Computed values

At the RPBE level, TaGeSi (space group I4mm) (on the lattice of WGeSi) shows a DOS near EF (about ±0.2 eV) of 0.273 states/eV per atom.

According to DFT-r2SCAN, CoPtPAs (space group Pmm2) (on the lattice of CoNiPAs) has an average distance from each atom to its closest neighbor of 2.274 angstrom and a mean bond length between the Pt site and its 8 nearest neighbours of 2.456 angstrom.

According to DFT (LDA), orthorhombic Cs2Pb2Br5I (space group Cmmm) (biaxially strained by -0.8% in the (010) plane) has an E_strained − E_unstrained of 1.025 meV/atom and a mean in-plane stress σ∥ (positive = tensile) of -0.526 GPa.

At the DFT-PBE level, In2GaAlO6 (space group R3) (-0.8% biaxial strain in the (0001) plane) shows a calculated minimum direct energy gap of 2.164 eV.

At the rev-vdW-DF2 level, orthorhombic Ir3AlPb2I2 (space group Imm2) shows a DOS near EF (about ±0.2 eV) of 0.500 states/eV per atom.

At the DFT-PBE level, rhombohedral Cd2Zn2SeTe3 (space group R3m) shows a lattice constant a of 4.447 angstrom, a c-axis lattice parameter of 43.72 angstrom, a calculated density of 5.438 g cm⁻³ and an average distance from each atom to its closest neighbor of 2.681 angstrom.

According to PET-OMAD-S (machine-learned potential), Cs3Rb2Br2I3 (space group I4/mmm) (remark: without LO-TO splitting) has a highest optical phonon frequency at Γ of 86 cm⁻¹.

At the DFT-PBE level, cubic TiW (space group Pm-3m) (-1.2% axial strain in the [111] direction) shows a min. optical phonon freq. at Γ (imag. as negative) of 238.8 cm⁻¹.

According to DFT-PBE, hexagonal CdS (space group P63mc) (in the unit cell of CdSe) has an average distance from each atom to its closest neighbor of 2.680 angstrom and a mean bond length between the S site and its 4 nearest neighbours of 2.684 angstrom.

At the PET-OMat-S (machine-learned potential) level, trigonal Te (space group P3221) (remark: doubtful: it relaxed to a cell whose proportions differ from the given one's by over 8%) shows a volume of 35.2 Å^3/atom. Experiment gives it a volume of 33.94 Å³/atom (diffraction).

According to DFT-PBE, α-cristobalite SiO2 (+2% axial strain in the [110] direction) has a directional harmonic mean hole mass ⟨1/mh*⟩⁻¹ of 1.902 m_e.

At the DFT-PBEsol level, monoclinic In5GaAsP2Sb3 (space group Pm) ([010], [001] shear strain component = +5.4%) shows an E_strained − E_unstrained of 5.661 meV/atom and a tangential stress of 1.153 GPa.

At the DFT-PBE level, orthorhombic Hg3SeTe2 (space group C222) shows a volume of 30.9 Å^3/atom.

At the DFT-PBE level, cubic Ba2YNbO6 (space group Fm-3m) shows a ν_VRH of 0.257, a longitudinal sound speed in the polycrystalline material of 6.353 km s⁻¹, a transverse acoustic velocity vT in polycrystalline form of 3.632 km s⁻¹ and an elastic-constant Debye temperature TD of 482.3 K.

According to DFT-r2SCAN, GeTi3C3Sn (space group Pmmm) has a DOS near EF (about ±0.2 eV) of 0.228 states/eV per atom.

At the DFT-PBEsol level, W2Mn3Si (space group P63/mmc) (spins alternating (0001) planes) shows a DOS near EF (about ±0.4 eV) of 1.125 states/eV per atom, a maximum site-projected spin moment of 1.239 μB and a total energy relative to the ferromagnetically initialized calculation of 5.45 meV per Mn atom.

According to DFT-PBE, orthorhombic CoSb2 has a volume of 21.0 Å^3/atom.

At the DFT-PBEsol level, monoclinic SnGe3Si2N8 (space group Pm) shows a volume of 12.3 Å^3/atom.

At the DFT-PBEsol level, SiGe (space group P3m1) (-0.75% uniaxial strain along [0001]) (remark: doubtful: the gap is so narrow that the bands may be crossed or inverted) shows a calculated minimum direct energy gap of 0.242 eV.

According to WC, orthorhombic CaPbSn2O6 (space group Pmm2) (in the unit cell of CaPbZr2O6) has a calculated E_gap of 0.61 eV.

According to AM05, rock-salt ScN (space group Fm-3m) (biaxially strained by +2% in the (001) plane) (remark: without LO-TO splitting) has a highest optical phonon frequency at Γ of 338 cm⁻¹. When ScN (Fm-3m) is measured, the highest zone-centre phonon is 340.7 cm⁻¹ (film, spectroscopic ellipsometry).

At the PBE+D3(BJ) level, monoclinic TaTe2 (space group C2/m) (+2% axial strain in the [100] direction) shows a DOS near EF (about ±0.2 eV) of 0.352 states/eV per atom, an E_strained − E_unstrained of 1.631 meV/atom and an axial stress under uniaxial loading (tensile positive) of 1.041 GPa.

At the DFT-PBEsol level, karrooite (MgTi2O5) shows a calculated minimum direct energy gap of 2.835 eV. As measured, it has a band gap of 3.4 eV (pseudobrookite).

At the DFT-PBE level, orthorhombic RuCo11 (space group Pmm2) (-3% equibiaxial strain in (001), other strain components zero) shows a DOS near EF (about ±0.4 eV) of 1.096 states/eV per atom, an electron spin polarization in an energy window around EF of -22.33 %, a maximum site-projected spin moment of 1.654 μB and a mean in-plane stress σ∥ (positive = tensile) of -17.35 GPa.

At the DFT-PBE level, tetragonal La2Sc2PbSi (space group I4mm) shows a DOS near EF (about ±0.2 eV) of 1.373 states/eV per atom.

At the DFT-r2SCAN level, InAlNAs (space group P3m1) shows a calculated density of 5.091 g cm⁻³, an average distance from each atom to its closest neighbor of 2.207 angstrom, a lattice constant a of 3.726 angstrom, a c-axis lattice parameter of 18.77 angstrom and a mean bond length between the N site and its 4 nearest neighbours of 2.186 angstrom.

At the DFT-r2SCAN level, trigonal InGaN2 (space group P3m1) (biaxially strained by +1.5% in the (11-20) plane) shows an effective mass of electrons of 0.07 m_e.

At the DFT-PBEsol level, orthorhombic SiSn (space group Pmm2) shows an arithmetic mean of the Voigt and Reuss shear moduli of 30.06 GPa, a Young's modulus (Voigt–Reuss–Hill average) of 77.28 GPa, a ν_VRH of 0.285, an estimated Vickers hardness (empirical correlation) of 4.540 GPa, a longitudinal sound speed in the polycrystalline material of 4.684 km s⁻¹ and a transverse acoustic velocity vT in polycrystalline form of 2.568 km s⁻¹.

At the DFT-PBE level, orthorhombic PtCu2 (space group Immm) shows a volume of 13.3 Å^3/atom.

At the DFT-PBE level, anduoite (RuAs2) (biaxially strained by +1% in the (001) plane) shows a lattice constant a of 5.540 angstrom, a unit-cell parameter b of 6.304 angstrom, a c-axis lattice parameter of 2.995 angstrom, a calculated density of 7.968 g cm⁻³, an average distance from each atom to its closest neighbor of 2.489 angstrom and a minimum first-shell distance around Ru of 2.489 angstrom. When RuAs2 (Pnnm) is measured, a = 5.41, b = 6.17 Å (on the paper's own axes). When unstrained RuAs2 (marcasite, Pnnm) is measured, the density is 8.25 g/cm³ (from X-ray cell).

According to DFT-PBEsol, D03-ordered Fe3Al (12 GPa) has an average Fermi velocity of 2.433 10⁵ m/s and a maximum site-projected spin moment of 2.309 μB. Experimentally, Fe3Al (D03, Fm-3m) at ambient pressure has an ordered moment of 2.14 μB (for Fe, the other Fe site, not Fe1).

At the PBE+D3(BJ) level, trigonal TaMoS2Se2 (space group P3m1) (1.5 GPa) shows a calculated E_gap of 0.00 eV.